DFT results

AlCu2AgSc4 (R-3m, rhombohedral), neutral vacancy on the aluminum sublattice, 32-site supercell by DFT (r2SCAN) → mean outward NN displacement Δr around the defect 0.002 Å, max. displacement of host atoms 0.138 Å
Pt6MnY (P4/mmm, tetragonal), zinc substitutional on platinum (next to 4 Mn and 8 Pt), site fraction 1/24 by hybrid DFT (HSE06) → substitution energy E_sub -0.74 eV
alpha-PbO2-type SnO2 (Pbcn), (110) surface, 3.7 Å film by hybrid DFT (HSE06) → calculated band gap Eg 3.55 eV; vs measured: SnO2 (Pbcn): band gap = 3.74 eV (film, optical transmission)
TiTe2 (P6_3mc, hexagonal), neutral vacancy on the tellurium sublattice (site 2 of 2), 24-site supercell by DFT (LDA) → density of states within about 0.4 eV of the Fermi energy 0.720 states/eV per atom